Simulation summary

At the PW91 level, CsCl-type TlCl shows an electron effective mass m* of 0.21 mₑ. Measurements on TlCl (Pm-3m) find an electron mass of 0.56 m_e (polaron mass, low temperature, cyclotron resonance).

According to revPBE+D3(BJ), ordered In0.25Ga0.75Se (P3m1) (+1.2% uniaxial deformation along [11-20]) has a volume per atom of 26.0 A^3/atom.

According to PBE+D3(BJ), HfPtSe3Te (P3m1) has a volume per atom of 23.7 A^3/atom.

According to r2SCAN, a free-standing 2D crystal of ordered InSe0.5S0.5 (remark: doubtful) has a VBM depth below vacuum of 6.33 eV.

At the PBEsol level, B1 InN shows a volume per atom of 12.5 A^3/atom. As measured, InN (P63mc) has a volume of 15.39 Å³/atom (diffraction).

According to LDA (VWN), FeNi (P4/mmm) (keeping the FePd lattice) has a net spin moment of 1.71 Bohr magnetons per atom. When unstrained Fe0.5Ni0.5 (alloy, Fm-3m) is measured, the saturation moment per atom is 1.56 μB (single crystal, 300 K, disordered, volume magnetization).

According to PBE, MgZnO2 (P3m1) (P3m1 order with 38% unlike pairs) (remark: doubtful: it includes the strain energy of another functional's geometry) has an energy per atom referenced to the P3m1-ordered phase with 25% unlike pairs of -2.576 meV atom⁻¹.

At the LDA level, ZrS2 (P63/mmc) (remark: doubtful) shows a DOS within ~0.2 eV of EF of 0.256 states/eV per atom.

According to PET-OMAD-S+D3(BJ) (machine-learned potential), InB5N6 (P-62m) (pressure: 2 GPa) has a volume per atom of 9.6 A^3/atom.

At the PBEsol level, Ce2ZrSe6 (P-3m1) shows a lowest Γ-point phonon frequency excluding acoustic modes (imaginary reported as negative) of 29.54 1/cm.

According to PBEsol, ScCoBC (P4mm) has a volume per atom of 10.5 A^3/atom.

According to PBE, a free-standing 2D crystal of ordered As2Se1.5S1.5 (+4% uniaxial strain along the shortest lattice vector) has an electron effective mass m* of 0.94 mₑ.